β-MgMoO4 [#12] / HSEsol / cell volume per atom: 13.1 A^3/atom [measured: volume 13.23 Å³/atom (293 K, diffraction)]
paramelaconite (Cu4O3) / rev-vdW-DF2 / cell volume per atom: 12.1 A^3/atom [measured: volume 12.09 Å³/atom (diffraction)]
rhombohedral AgTaO3 [#161] / r2SCAN0 / cell volume per atom: 12.0 A^3/atom [measured: volume 12.10 Å³/atom (diffraction)]
C14 Laves phase NbFe2 [#194] / RPBE / cell volume per atom: 13.5 A^3/atom
Ga1 S9 Sb1 Sm4 [#41] / BLYP / cell volume per atom: 25.0 A^3/atom [measured: volume 22.52 Å³/atom (293 K, diffraction)]
AuSe [C2/m] / revPBE (remark: it relaxed far from the starting structure) / cell volume per atom: 46.5 A^3/atom [measured: volume 23.02 Å³/atom (diffraction)]
hcp Gd / r2SCAN0 / cell volume per atom: 35.3 A^3/atom [measured: volume 33.10 Å³/atom (diffraction)]
C40 TaSi2 / r2SCANh / cell volume per atom: 14.3 A^3/atom [measured: volume 14.47 Å³/atom (diffraction)]